Y2S3 (C2/c)
functional: DD-PBE0
calculated E_gap: 2.98 eV
experiment: Y2S3 (monoclinic, P21/m): band gap 2.58 eV

MgGeSe₂ (P-3m1)
functional: PET-OMAD-S (machine-learned potential)
remark: without LO-TO splitting
highest phonon wavenumber at q = 0 (without LO–TO splitting): 270 cm-1

AuRhCuZn (F-43m)
functional: PET-OMat-S (machine-learned potential)
polycrystalline shear modulus in the Voigt-Reuss-Hill approximation: 37.96 GPa
Young's modulus (Voigt–Reuss–Hill average): 105.4 GPa
elastic modulus C11: 170.2 GPa
elastic modulus C12: 151.4 GPa
elastic modulus C44: 86.57 GPa
Poisson's ratio from the Hill-averaged bulk and shear moduli: 0.389

SiGeS₂Se₂ (Imma)
functional: HSE06+D3(BJ)
CBM effective mass: 0.33 m_e

Zn6S5Se (P3m1)
functional: r²SCAN
ΔHf: -0.96 eV atom⁻¹

EuMn₂Bi₂ (P-3m1)
functional: HSE12s
remark: not the ground state
calculated E_gap: 0.00 eV

CsK₃AuCl₃ (Pm-3m), -1.5% biaxial strain in the (111) plane
functional: GGA-PBEsol
remark: without LO-TO splitting
highest phonon wavenumber at q = 0 (without LO–TO splitting): 160 cm-1

Zr2ZnIn (Pmmm)
functional: r²SCAN
DOS near EF (about ±0.2 eV): 0.696 states/eV per atom
average vF: 3.703 10⁵ m/s
free-carrier plasma energy averaged over all directions: 3.993 eV
orientation-averaged ρλ product: 13.84 10⁻¹⁶ Ω m²

CaHOF (R3m), +0.8% biaxial strain in the (0001) plane
functional: GGA-PBEsol
atomic volume: 13.5 Å3/atom

Nb₄TaC₂N₃ (P-6m2)
functional: MACE-MPA-0 (machine-learned potential)
elastic modulus C44: 82.66 GPa
Poisson's ratio from the Hill-averaged bulk and shear moduli: 0.339
polycrystalline longitudinal elastic wave velocity vl: 7.449 km s⁻¹
transverse acoustic velocity vT in polycrystalline form: 3.675 km s⁻¹
θD from elastic constants: 548.3 K

MgTa2O6 (P42/mnm), -1.6% uniaxial strain along [110]
functional: GLLB-SC
calculated E_gap: 5.37 eV
experiment: unstrained MgTa2O6 (P42/mnm): band gap 4.28 eV (absorption edge in optical transmission)

Li2CaI4 (C2/m)
functional: r2SCAN+D3(BJ)-ATM
static relative permittivity: 5.8